First-principles data

Task: estimate the PBEsol result for hafnium platinum silicide (HfPtSi) [F-43m, No. 216].
Answer: volume 18.4 Å3/atom
Experiment gives HfPtSi (Pnma) a volume of 15.91 Å³/atom (diffraction).

Q: What does SevenNet-0 (machine-learned potential) give for molybdenum monoarsenide [P-6m2, No. 187] (ε_[0001] = -2%, uniaxial)?
A: The volume is 16.4 Å3/atom.

Task: estimate the r2SCAN result for Cs3NaTe [Pm-3m].
Answer: volume 82.8 Å3/atom

Task: estimate the PET-OMAD-S (machine-learned potential) result for yttrium oxide (YO2) [P-1, No. 2].
Answer: volume 13.1 Å3/atom
Experiment gives YO2 (P21/c) a volume of 17.16 Å³/atom (diffraction).

Task: estimate the r²SCAN+D3(BJ)-ATM result for intermetallic W2NbIr [Ama2, No. 40].
Answer: volume 15.9 Å3/atom

Task: estimate the PBEsol result for Pb4SSe2Te [P2/m, No. 10] ((001) in-plane biaxial strain of -0.8%).
Answer: volume 28.8 Å3/atom

Task: estimate the PBEsol result for intermetallic V5Pt3 [P-4m2, No. 115].
Answer: volume 13.7 Å3/atom

Task: estimate the r²SCAN+SOC result for intermetallic WMo2 [P-1, No. 2].
Answer: volume 15.7 Å3/atom

Q: What does HSE06 give for MgCd3Hg2Se6 [P3m1]?
A: The volume is 28.7 Å3/atom.

Q: What does SevenNet-0 (machine-learned potential) give for Cu2SiS3 [Cmc21, No. 36]?
A: The volume is 17.8 Å3/atom.

Task: estimate the BEEF-vdW result for TaW2CN2 [Cm, No. 8].
Answer: volume 10.6 Å3/atom

Task: estimate the PBEsol result for Cd2Be3S3Se2 [Imm2, No. 44].
Answer: volume 19.0 Å3/atom

Task: estimate the sX-LDA result for Ag2In2STe3 [C2, No. 5] (at a pressure of 1.5 GPa).
Answer: volume 29.6 Å3/atom

Q: What does PBEsol give for rubidium sodium calcium fluoride (Rb2NaCaF6) [Fm-3m, No. 225] (at a pressure of 6 GPa)?
A: The volume is 15.3 Å3/atom.

Q: What does HISS+SOC give for Cd4SSe2Te [R3m]?
A: The volume is 29.0 Å3/atom.

Task: estimate the N12 result for BaHBrCl [Pm, No. 6].
Answer: volume 26.6 Å3/atom

Q: What does rigid-ion Morse (force field) give for manganese chromium tin oxide (MnCr2SnO6) [R3, No. 146]?
A: The volume is 10.9 Å3/atom.

Q: What does OFR2 give for Ta2NbSi2C5 [P3m1, No. 156]?
A: The volume is 12.6 Å3/atom.

Task: estimate the r²SCAN+D3(BJ)-ATM result for copper aluminum disulfide [P63/mmc, No. 194] (ε_[11-20] = +2.4%, uniaxial).
Answer: volume 18.5 Å3/atom
As measured, unstrained CuAlS2 (I-42d) has a volume of 18.38 Å³/atom (diffraction).

Task: estimate the HSE06+D3(BJ) result for CB4Cl6O [R3m].
Answer: volume 21.7 Å3/atom
Measurements on it find a volume of 22.69 Å³/atom (292 K, diffraction).

Q: What does MACE-MPA-0 (machine-learned potential) give for LaScSbTe [R3m, No. 160]?
A: The volume is 29.9 Å3/atom.

Task: estimate the PBEsol result for SnGe2C [R3m].
Answer: volume 19.2 Å3/atom

Q: What does HSE06 give for intermetallic Au2CuAl3 [P-3m1, No. 164]?
A: The volume is 15.5 Å3/atom.

Task: estimate the r2SCAN result for kesterite CuAgZnSnS4.
Answer: volume 21.3 Å3/atom

Task: estimate the PBEsol result for Nb4V2CN5 [P3m1, No. 156].
Answer: volume 9.9 Å3/atom

Task: estimate the PBEsol result for CuGeSb [P213, No. 198].
Answer: volume 19.0 Å3/atom

Q: What does r2SCAN give for intermetallic Ir2InAl [P4/mmm, No. 123]?
A: The volume is 15.1 Å3/atom.

Task: estimate the optB88-vdW result for CaAu4Sb2 [R-3m].
Answer: volume 23.3 Å3/atom

Q: What does SG4 give for silver indium bismuth antimonide (Ag4InBi3Sb4) [Pm, No. 6]?
A: The volume is 23.9 Å3/atom.

Q: What does r2SCAN give for intermetallic Mg2CoSn [P63/mmc, No. 194] (ε_[11-20] = +1%, uniaxial)?
A: The volume is 18.1 Å3/atom.

Q: What does HSE06 give for titanium lead silicide (Ti10PbSi) [C2/m, No. 12]?
A: The volume is 17.1 Å3/atom.

Q: What does SevenNet-0 (machine-learned potential) give for Fe4Ir [I4/m]?
A: The volume is 11.9 Å3/atom.